Simulation summary

Formula	Space group	Case	measured	Theory	Remark	Theoretical energy band gap [eV]
orthorhombic ZrSSe	Pmn21, orthorhombic	-	ZrSSe (P-3m1): band gap 1.46 eV (single crystal, n-type, approximate)	HSE06+D3(BJ)	-	1.11
monoclinic NiTa2Se6	C2/m, monoclinic	-	-	HISS	-	0.00
Cr4BC	P4/mbm	-	-	HSE	-	0.00
SbAs	Imm2	-	SbAs (R3m): band gap 0 eV (metallic, no gap)	HSE06+D3(BJ)	-	0.00
HfZr2NbS8	C222	-	-	GGA-PBEsol	-	0.00
rhombohedral IrRu6	R-3m, rhombohedral	-	-	HSE	-	0.00
orthorhombic TiV2W	Immm, orthorhombic	-2% biaxial strain in the (100) plane	-	HSE	-	0.00
orthorhombic TaMoIr2Co4	Cmmm, orthorhombic	+1.5% uniaxial strain along [001]	-	r²SCAN	-	0.00
monoclinic CdGa4As4Se	Cm, monoclinic	-	-	DFT-LDA	doubtful: the gap is so narrow that the bands may be crossed or inverted	0.13
tetragonal Mg2Co2Ge	P4/mbm, tetragonal	-	-	HSE	-	0.00
orthorhombic WMo2CrC4	Pmm2, orthorhombic	Pmm2 order with 22% unlike pairs	-	TM	-	0.00
monoclinic HfSnS4	C2/m, monoclinic	-	-	LAK	-	0.75
monoclinic ordered In0.6Al0.4P0.2Sb0.8	C2, monoclinic	+1.5% biaxial strain in the (001) plane	-	r²SCAN50	-	2.92
tetragonal Ti2MnPt2CuMg2	P-4m2, tetragonal	-	-	HSE	-	0.00
AgGaP2Se6	P-31c	+0.5% biaxial strain in the (0001) plane	unstrained AgGaP2Se6 (α, orthorhombic, Pbca): band gap 2.6 eV	r²SCANh	-	1.45
monoclinic CdAsP	C2, monoclinic	at 1 GPa	-	r²SCAN	-	0.00
Ni2SSe	P-4m2	on the lattice of Pt2SSe	-	PBEsol+SOC	-	0.00
tetragonal CsFeSb	P4/nmm, tetragonal	at 4 GPa	-	mBEEF	-	0.00
Zr5Tl	Cmmm	+1.6% biaxial strain in the (010) plane	-	OFR2	-	0.00
MnFe8Ni3	Pmmm	at 2.5 GPa	-	HSE03	-	0.00
monoclinic NiAgSn2	P21/m, monoclinic	on the lattice of NiCuSn2	-	HSE12s	-	0.00
orthorhombic Nb3GeN	Cmcm, orthorhombic	-	-	HSE	-	0.00
trigonal P2Se3	P-3m1, trigonal	-	-	HSE06+D3(BJ)	-	0.38
TaRhNi4	F-43m	+1% biaxial strain in the (111) plane	-	HSE	-	0.00
rhombohedral H4GeNCl3	R3, rhombohedral	-	-	r²SCAN+D3(BJ)	-	2.71
Ge2Sn3ZnO6	P4mm	-	-	HSE	-	1.30
tetragonal Zr2Pt3	I4/mmm, tetragonal	-	-	DFT-LDA	-	0.00
monoclinic V3Nb7	C2/m, monoclinic	-	-	HISS	-	0.00
cubic Co7Au	Fm-3m, cubic	-	-	WC	-	0.00
tetragonal ordered PbS0.4Se0.2Te0.4	I4mm, tetragonal	+2.4% biaxial strain in the (110) plane	-	GGA-PBEsol	-	0.55
rhombohedral ordered Zr0.5Ti0.5PdSi	R3m, rhombohedral	+2.4% biaxial strain in the (11-20) plane, other dimensions held	-	GGA-PBEsol	-	0.62
CSe2	Pbcn	at 4 GPa	-	rVV10	-	0.95